DFT results

crystal; space group; system; theory; remark; result; experiment
Hf₂TaTiCr₈; P-4m2; -; MACE-MPA-0 (machine-learned potential); -; bulk modulus 190 GPa; -
TaIr₇; Fm-3m; -; MS-B86bl; -; volume 14.3 Å³/atom; -
CoRuNi₂; Pm; -; BEEF-vdW; -; magnetic moment 0.53 μB/atom; -
Rb3CoH6; Fm-3m; +2.4% biaxial strain in the (111) plane, other dimensions held; MS2; -; "energy relative to the unstrained cell 2.718 meV/atom; mean in-plane stress, positive in tension 1.217 GPa"; -
RhSn; P2₁3; -; r2SCAN; -; "lattice constant a 5.160 Å; density 10.71 g/cm³; mean distance to the nearest neighbour 2.699 Å; shortest distance from Rh to another atom 2.699 Å"; a = 5.122 Å
ordered In₀.₈Al₀.₂P₀.₈Sb₀.₂; R3m; uniaxial strain ε = -1% along [0001]; MACE-MPA-0 (machine-learned potential); -; volume 26.8 Å³/atom; -
Pt2SSe; P-4m2; -; HSE12s; -; calculated smallest direct gap 1.687 eV; -
A15 V₃Co; -; uniaxial strain ε = -1% along [001]; PBEsol; -; volume 12.0 Å³/atom; -
ReMo₂Se₄Te₂; P3m1; -; LDA; -; magnetic moment 0.00 μB/atom; -
ordered Rb₀.₅K₀.₅GeH₃; Pm; -; HSE06; -; volume 18.4 Å³/atom; -
In3Se2S; P3m1; -; r2SCAN+D3(BJ); -; "hole mass (harmonic mean over directions) 0.255 m_e; shear modulus (Hill average) 15.81 GPa; Young's modulus (Hill average) 39.93 GPa; elastic constant C11 74.74 GPa; elastic constant C12 24.62 GPa"; -
InAl₇As₇Bi; Cm; -; HSE06; -; volume 24.4 Å³/atom; -
MoGe₂; P6₂22; -; HSE06; -; bulk modulus 189 GPa; -
Fe₂Sn; P-3m1; -; PET-OMat-S (machine-learned potential); -; bulk modulus 105 GPa; -
NaLiZnO₂; P3m1; uniaxial strain ε = -1.2% along [0001]; MACE-MPA-0 (machine-learned potential); -; volume 11.2 Å³/atom; -
Ta₅VCo₁₀; Immm; -1.5% biaxial strain parallel to (001); PBEsol; doubtful; energy relative to the unstrained cell 6.743 meV/atom; -
WCo₁₂; Im-3; -; SevenNet-l3i5 (machine-learned potential); -; volume 11.5 Å³/atom; -
V2W3O12; Pbcn; -; r2SCAN+D3(BJ)-ATM; -; largest spin moment on one atom 1.558 μB; -
AgCu₅P; P4/mmm; -; MACE-MPA-0 (machine-learned potential); -; "shear modulus (Hill average) 33.15 GPa; Young's modulus (Hill average) 90.43 GPa; elastic constant C11 146.9 GPa; elastic constant C12 88.54 GPa; elastic constant C13 97.35 GPa; elastic constant C33 137.4 GPa"; -
MgTiCl₆; P3; -; PET-OMAD-S (machine-learned potential); -; formation energy -1.63 eV/atom; -
TiCrAl6; P4/mmm; -; HSE06; -; magnetic moment 0.31 μB/atom; -
KBa2BiO5; Immm; -1.5% biaxial strain in the (010) plane, other dimensions held; r2SCAN; doubtful; hole mass (harmonic mean over directions) 1.796 m_e; -
HfSnS4; P-4m2; -; r2SCAN; -; hole mass (harmonic mean over directions) 0.749 m_e; -
C6H11NO5; P1; +1% uniaxial strain along [010]; r2SCAN+D3(BJ); -; "energy relative to the unstrained cell 0.124 meV/atom; uniaxial stress, positive in tension 0.397 GPa"; -